| compound | symmetry | case | method | remark | result | experimental value |
|---|---|---|---|---|---|---|
| Sn2Ge2SeS2Te | P1 | - | MACE-MPA-0 (machine-learned potential) | - | enthalpy of formation -0.3 eV per atom | - |
| tetragonal BaTiO3 | P4mm | +2.4% uniaxial strain along [001] | PBE | - | lowest zone-center optical phonon frequency (negative if imaginary) -85.23 cm⁻¹ | - |
| MnCoP | P-62m | +1.2% biaxial strain in the (0001) plane | PBE | - | mean density of states in a window of roughly ±0.2 eV centred on E_F 0.526 states/eV per atom; spin polarization near E_F -55.93 %; largest local magnetic moment (spin contribution) 2.730 μ_B; energy relative to the unstrained structure 3.527 meV/atom; mean in-plane normal stress in the tension-positive convention 4.081 GPa | - |
| silver nitrate | R3c | uniaxially strained by +2% along [0001] | MACE-MPA-0+D3(BJ) (machine-learned potential) | doubtful: it relaxed to a cell whose proportions differ from the given one's by over 8% | energy relative to the unstrained structure 0.452 meV/atom; tension-positive uniaxial stress 0.529 GPa | - |
| MgAg2 | Immm | uniaxially strained by -2.25% along [001] | PBEsol | - | average volume per atom 17 Å³ per atom | - |
| RhCo | P3m1 | - | PBE | not the ground state | mean density of states in a window of roughly ±0.2 eV centred on E_F 1.359 states/eV per atom; mean Fermi velocity ⟨v_F⟩ 2.835 10⁵ m/s; spin polarization near E_F -11.38 %; largest local magnetic moment (spin contribution) 1.722 μ_B; Drude plasma energy ħω_p averaged over directions 5.634 eV; ab-plane unscreened plasma frequency 6.306 eV | - |
| Sc2InN3 | P-3m1 | - | PBEsol | - | hole effective mass m_h* harmonically averaged over directions 0.403 m0 | - |
| body-centered cubic titanium | - | - | PBE | - | mean density of states in a window of roughly ±0.2 eV centred on E_F 2.305 states/eV per atom; mean Fermi velocity ⟨v_F⟩ 2.968 10⁵ m/s | - |
| MgCdZnTe3 | P3m1 | - | PBE | - | electron band mass 0.09 m0 | - |
| CrRbO2 | R-3m | at 10 GPa | LDA | - | magnetic moment 0.7 μB per atom | - |
| yttrium orthoaluminate | Cm | - | r2SCAN | - | electron band mass 0.79 m0 | - |
| ThGa2 | P6/mmm | (0001) biaxial strain, ε = +0.75% | PBEsol | - | lowest zone-center optical phonon frequency (negative if imaginary) 41.85 cm⁻¹ | - |
| Cd2HgS3 | Imm2 | - | PBE | - | ρ_calc 5.469 g/cm^3; average distance from each atom to its closest neighbor 2.574 Å; cell length a 4.216 Å; lattice parameter b 12.63 Å; cell length c 5.949 Å; mean S-site bond distance (CN = 4) 2.579 Å | - |
| Li2PbGeS4 | I-4 | - | PBE+D3(BJ) | - | hole effective mass m_h* harmonically averaged over directions 0.882 m0 | - |
| Mg4CdZnO6 | P-3m1 | - | PET-OMat-S (machine-learned potential) | - | polycrystalline shear modulus in the Voigt-Reuss-Hill approximation 74.24 GPa; aggregate Young's modulus Y (VRH) 190.1 GPa; elastic stiffness coefficient c11 261.3 GPa; elastic stiffness coefficient c12 91.09 GPa; elastic stiffness coefficient c13 75.34 GPa; elastic stiffness coefficient c33 290.9 GPa | - |
| CuNi | P4/mmm | - | r2SCAN | doubtful: it includes the strain energy of another functional's geometry | enthalpy of formation 0.0 eV per atom | - |
| Cs4Ge3S3 | Fmm2 | - | CHGNet 0.3.0 (machine-learned potential) | - | average volume per atom 37 Å³ per atom | - |
| A15 trimolybdenum silicide | - | - | r2SCAN | - | average volume per atom 15 Å³ per atom | volume = 14.61 Å³/atom (diffraction) |
| Cu2InAlO4 | P312 | - | PBE | - | ρ_calc 5.667 g/cm^3; average distance from each atom to its closest neighbor 1.927 Å; cell length a 5.398 Å; cell length c 11.60 Å | - |
| silicon diselenide | C2 | - | PBEsol | - | enthalpy of formation -0.3 eV per atom | SiSe2 (phase not stated): formation enthalpy = -177.6 kJ/mol (single crystal, 298.15 K, fluorine combustion calorimetry) |
| GeSi7 | R3m | (0001) biaxial strain, ε = -2% | LDA | doubtful: the gap is so narrow that the bands may be inverted | hole effective mass m_h* harmonically averaged over directions 0.208 m0 | - |
| KFe2PBr | I4mm | at 2 GPa | PBE | - | average volume per atom 20 Å³ per atom | - |
| antimony telluride | R-3m | (0001)-plane biaxial strain: +3%, cell clamped out of plane | PBE+D2 | - | calculated VBM–CBM gap 0.0 eV | unstrained Sb2Te3 (rhombohedral, R-3m): band gap = 0.3 eV |
| SnGeSi6 | Amm2 | -1.6% uniaxial strain along [010] | r2SCAN | - | energy relative to the unstrained structure 2.748 meV/atom; tension-positive uniaxial stress -2.486 GPa | - |
| TiCo6Ge6 | P6/mmm | - | LDA | doubtful: it includes the strain energy of another functional's geometry | enthalpy of formation -0.4 eV per atom | - |
| YScInN3 | P3m1 | - | SevenNet-l3i5 (machine-learned potential) | - | bulk modulus K 180 GPa | - |
| InGaSe2 | P-6m2 | - | PBE+D3(BJ) | without LO-TO splitting | highest phonon wavenumber at q = 0 (without LO–TO splitting) 290 cm⁻¹ | - |
| Fe2PtNi | Pmmm | (010) biaxial strain, ε = -1.6% | LDA | - | mean density of states in a window of roughly ±0.2 eV centred on E_F 0.806 states/eV per atom; mean Fermi velocity ⟨v_F⟩ 3.280 10⁵ m/s; spin polarization near E_F -11.95 %; largest local magnetic moment (spin contribution) 2.540 μ_B | - |
| KGdSeTe | R3m | (0001) biaxial strain, ε = +0.75% | PBE | - | cell length a 4.428 Å; cell length c 23.82 Å; ρ_calc 4.962 g/cm^3; average distance from each atom to its closest neighbor 3.110 Å; minimum distance from Gd to its nearest neighbors 2.956 Å; d_max from Gd to its first coordination shell 3.129 Å | - |
| thortveitite-type zinc pyrovanadate | - | -3.6% axial strain along [100] at fixed cross-section | rSCAN | - | hole effective mass m_h* harmonically averaged over directions 2.546 m0 | - |
| W3Cr5 | Cmm2 | - | LDA | doubtful: it includes the strain energy of another functional's geometry | enthalpy of formation 0.1 eV per atom | - |
| W2Re2Se7Te | Pm | uniaxially strained by -1.5% along [100] | PBE+D3(BJ) | - | mean density of states in a window of roughly ±0.4 eV centred on E_F 0.181 states/eV per atom; energy relative to the unstrained structure 2.115 meV/atom; tension-positive uniaxial stress -2.079 GPa | - |